First-principles data

| Formula | Symmetry | Functional | Remark | Result | experiment |
|---|---|---|---|---|---|
| Sc3Mn2Ga6 | Pnma | r²SCAN | the magnetic order is undecided | largest atomic moment 3.52 μB; magnetisation 0.00 T; size of the spin polarisation at Fermi level 0.00 %; lead of parallel spins over the best other order -2 meV per magnetic atom | - |
| Ti2NbSi | P42/n, tetragonal | r²SCAN | the magnetic order is undecided | largest atomic moment 0.26 μB; magnetisation 0.00 T; size of the spin polarisation at Fermi level 0.00 %; lead of parallel spins over the best other order -1 meV per magnetic atom | - |
| Ca4Fe3CrO10 | P21/c, monoclinic | r2SCAN+U | - | largest atomic moment 3.92 μB; magnetisation 0.00 T; lead of parallel spins over the best other order -123 meV per magnetic atom | - |
| Sc6NpO12 | R-3, rhombohedral | r²SCAN | the magnetic order is undecided | largest atomic moment 1.01 μB; magnetisation 0.05 T; lead of parallel spins over the best other order 0.0 meV per magnetic atom | - |
| Mn5Sn7 | I4mm, tetragonal | r²SCAN | the magnetic order is undecided | largest atomic moment 3.65 μB; magnetisation 0.50 T; size of the spin polarisation at Fermi level 17 %; lead of parallel spins over the best other order -59 meV per magnetic atom | - |
| ScFe4Al8 | I4/mmm, tetragonal | r²SCAN | - | largest atomic moment 1.92 μB; magnetisation 0.42 T; size of the spin polarisation at Fermi level 44 %; lead of parallel spins over the best other order 10 meV per magnetic atom | ordered moment = 1.23 μB (single crystal, for Fe, 8 K, single-crystal neutron diffraction) |
| Gd7V8MoF48 | C2/m, monoclinic | r2SCAN+U | the magnetic order is undecided | largest atomic moment 6.84 μB; magnetisation 0.39 T; lead of parallel spins over the best other order -5 meV per magnetic atom | - |
| GaIr2O6 | P321 | r²SCAN | the magnetic order is undecided | largest atomic moment 0.54 μB; magnetisation 0.00 T; size of the spin polarisation at Fermi level 0.00 %; lead of parallel spins over the best other order -2 meV per magnetic atom | - |
| A-site-ordered perovskite LaCu3Cr4O12 | - | r2SCAN+U | - | largest atomic moment 2.22 μB; magnetisation 0.00 T; lead of parallel spins over the best other order -96 meV per magnetic atom | ordered moment = 1.6 μB (for Cr, 5 K, neutron powder diffraction) |
| MnWN2 | Pbcm, orthorhombic | r²SCAN | - | largest atomic moment 3.86 μB; magnetisation 0.00 T; lead of parallel spins over the best other order -294 meV per magnetic atom | - |
| Ti2VRh5 | Pbam, orthorhombic | r²SCAN | the magnetic order is undecided | largest atomic moment 0.10 μB; magnetisation 0.01 T; size of the spin polarisation at Fermi level 9 %; lead of parallel spins over the best other order 0.0 meV per magnetic atom | - |
| Cr5Te4Se4 | C2/m | r²SCAN | - | largest atomic moment 3.20 μB; magnetisation 0.56 T; size of the spin polarisation at Fermi level 57 %; lead of parallel spins over the best other order 19 meV per magnetic atom | - |
| Ca3Mn2O7 | Cmc21 | r2SCAN+U | - | largest atomic moment 2.52 μB; magnetisation 0.00 T; lead of parallel spins over the best other order -25 meV per magnetic atom | - |
| Cr3MnAl2 | P4mm, tetragonal | r²SCAN | - | largest atomic moment 3.33 μB; magnetisation 0.10 T; size of the spin polarisation at Fermi level 8 % | - |
| Ba2CuO3 | Immm, orthorhombic | r2SCAN+U | - | largest atomic moment 0.50 μB; magnetisation 0.00 T | - |
| Heusler Co2NbAl | - | r2SCAN+rVV10 | - | largest atomic moment 1.19 μB; magnetisation 0.45 T; size of the spin polarisation at Fermi level 100 %; lead of parallel spins over the best other order 127 meV per magnetic atom | ordered moment = 0.67 μB (for Co), saturation moment per atom = 0.338 μB (at 4.2 or 5 K) |
| ScNb2O6 | P21/c, monoclinic | r²SCAN | the magnetic order is undecided | largest atomic moment 0.22 μB; magnetisation 0.10 T; size of the spin polarisation at Fermi level 68 %; lead of parallel spins over the best other order 3 meV per magnetic atom | - |
| YZrCo6 | R3m, rhombohedral | r²SCAN | - | largest atomic moment 1.81 μB; magnetisation 0.81 T; size of the spin polarisation at Fermi level 54 %; lead of parallel spins over the best other order 21 meV per magnetic atom | - |
| Gd3GaN | Pm-3m, cubic | r²SCAN | the magnetic order is undecided | largest atomic moment 7.00 μB; magnetisation 2.30 T; size of the spin polarisation at Fermi level 43 %; lead of parallel spins over the best other order 3 meV per magnetic atom | - |
| Ta4Co3 | P6/mmm | r2SCAN+rVV10 | - | largest atomic moment 1.17 μB; magnetisation 0.00 T; size of the spin polarisation at Fermi level 0.00 %; lead of parallel spins over the best other order -9 meV per magnetic atom | - |
| CaGdAl4 | F-43m, cubic | r²SCAN | - | largest atomic moment 7.35 μB; magnetisation 0.00 T; size of the spin polarisation at Fermi level 0.00 %; lead of parallel spins over the best other order -14 meV per magnetic atom | - |
| ZrVO4 | P2/c, monoclinic | r2SCAN+U | - | largest atomic moment 0.77 μB; magnetisation 0.00 T; lead of parallel spins over the best other order -1 meV per magnetic atom | - |
| ReTe8Se7O32 | P1, triclinic | r²SCAN | the magnetic order is undecided | largest atomic moment 0.29 μB; magnetisation 0.02 T; lead of parallel spins over the best other order 0.0 meV per magnetic atom | - |
| TiMoN2 | P4/mmm, tetragonal | r²SCAN | - | largest atomic moment 0.66 μB; magnetisation 0.00 T; size of the spin polarisation at Fermi level 0.00 %; lead of parallel spins over the best other order -27 meV per magnetic atom | - |
| Fe3Co5 | Cmmm, orthorhombic | r²SCAN | - | largest atomic moment 3.05 μB; magnetisation 2.35 T; size of the spin polarisation at Fermi level 58 %; lead of parallel spins over the best other order 140 meV per magnetic atom | - |
| Ti5V | Amm2, orthorhombic | r²SCAN | - | largest atomic moment 1.99 μB; magnetisation 0.00 T; size of the spin polarisation at Fermi level 0.00 % | - |
| Co4GaGe3 | R3 | GGA-PBEsol | - | largest atomic moment 0.27 μB; magnetisation 0.12 T; size of the spin polarisation at Fermi level 70 %; lead of parallel spins over the best other order 4 meV per magnetic atom | - |
| CeThCN | P4/mmm, tetragonal | r²SCAN | the magnetic order is undecided | largest atomic moment 0.58 μB; magnetisation 0.00 T; size of the spin polarisation at Fermi level 0.00 %; lead of parallel spins over the best other order -3 meV per magnetic atom | - |
| Zn7NiHf8F48 | R-3, rhombohedral | PBE0 | the magnetic order is undecided | largest atomic moment 1.79 μB; magnetisation 0.02 T | - |
| K2NaFeO3 | C2/m, monoclinic | r²SCAN | - | largest atomic moment 3.52 μB; magnetisation 0.00 T; lead of parallel spins over the best other order -106 meV per magnetic atom | - |
| Y3MoO6 | R-3, rhombohedral | r2SCAN+U | - | largest atomic moment 1.82 μB; magnetisation 0.00 T; lead of parallel spins over the best other order -1 meV per magnetic atom | - |
| Ni2BiS | P-6m2 | r²SCAN | the magnetic order is undecided | largest atomic moment 0.21 μB; magnetisation 0.08 T; size of the spin polarisation at Fermi level 21 %; lead of parallel spins over the best other order 2 meV per magnetic atom | - |